DFT results

compound, symmetry, system, measured, method, remark, result
Ta4Au, Fmmm, -2% biaxial strain in the (010) plane, -, r2SCAN meta-GGA, -, "electronic density of states near the Fermi level (within about 0.2 eV) 0.840 states/eV per atom; strain-induced change in total energy 15.17 meV atom⁻¹; average in-plane normal stress (+ tensile, − compressive) -6.809 GPa"
rhombohedral SrZnO₂ (strontium zinc oxide), R3̄m, -, SrZnO2 (Pnma): volume = 13.90 Å³/atom (diffraction), DFT-LDA, -, volume per atom 17.8 Å^3/atom
monoclinic Cu₄Zr₂Se₃S₃, Cm, -, -, HSE06 hybrid DFT, -, computed smallest valence-to-conduction band gap at the same k-point 1.527 eV
hexagonal Ti₄AuSiN₂, P6̄m2, -, -, PET-OMat-S (machine-learned potential), without LO-TO splitting, ω_max(Γ) 582 cm⁻¹
tetragonal scandium indium aluminum nitride (ScIn₂AlN₄), I4̄, -, -, DFT (PBEsol), -, cell parameter a 4.777 Å; lattice constant c 9.602 Å; theoretical density 5.420 g/cm^3; avg. NN distance rNN 1.992 Å
tetragonal calcium niobium phosphide (CaNbP), P4/nmm, at the lattice parameters of CaZrP, -, DFT-LDA, -, electronic density of states near the Fermi level (within about 0.2 eV) 0.938 states/eV per atom
Sc3GaAlN5, I4mm, on the lattice of Sc3InAlN5, -, HSE06 hybrid DFT, -, computed smallest valence-to-conduction band gap at the same k-point 1.529 eV
Y2AgAl7, P-4m2, -, -, DFT (PBEsol), -, wavenumber of the lowest-lying optical phonon at the Brillouin zone centre (negative if imaginary) 61.67 cm⁻¹; phonon-limited basal-plane resistivity at 300 K 39.11 μΩ-cm; phonon-limited resistivity along the c axis at 300 K 54.11 μΩ-cm; electron-phonon coupling strength λ 0.425; mean free path le of conduction electrons at 300 K 5.607 nm
orthorhombic Zr₄CN₃, Amm2, -, -, AM05, -, E_f -1.31 eV per atom
Pt2Mo-type VNi2, Immm, "+1.6% biaxial strain in the (010) plane, other dimensions held", -, r2SCAN meta-GGA, -, wavenumber of the lowest-lying optical phonon at the Brillouin zone centre (negative if imaginary) 183.4 cm⁻¹
trigonal In₂AlP₂As, P3̄m1, -, -, PET-OMat-S (machine-learned potential), -, elastic tensor component C44 33.92 GPa; polycrystalline Poisson's ratio ν (Hill average) 0.322; polycrystalline longitudinal elastic wave velocity vl 4.595 km s⁻¹; polycrystalline shear wave velocity 2.352 km s⁻¹; Debye temperature (elastic) 287.7 K
orthorhombic BaSeI, Immm, -, -, r2SCAN meta-GGA, -, theoretical density 4.561 g/cm^3; avg. NN distance rNN 3.090 Å; cell parameter a 4.676 Å; b-axis lattice constant 6.824 Å; lattice constant c 15.66 Å; d_avg (Se site to first-shell neighbours) 2.398 Å
monoclinic MgCdZn₂Te₃S, Cm, -, -, HSE06 hybrid DFT, -, computed band gap Eg 1.68 eV
monoclinic In₂S₂BrI, Cm, -, -, DFT-LDA, -, wavenumber of the lowest-lying optical phonon at the Brillouin zone centre (negative if imaginary) 27.35 cm⁻¹
tetragonal lead cadmium selenide (Pb₆CdSe₇), I4/mmm, "(110) biaxial strain, ε∥ = +1%, ε⊥ = 0", -, GW (G0W0 from r2SCAN), -, computed smallest valence-to-conduction band gap at the same k-point 1.005 eV
orthorhombic LiTlInNbTe₄, I222, -, -, TASK, -, hole conductivity effective mass (directional harmonic mean) 0.686 m_e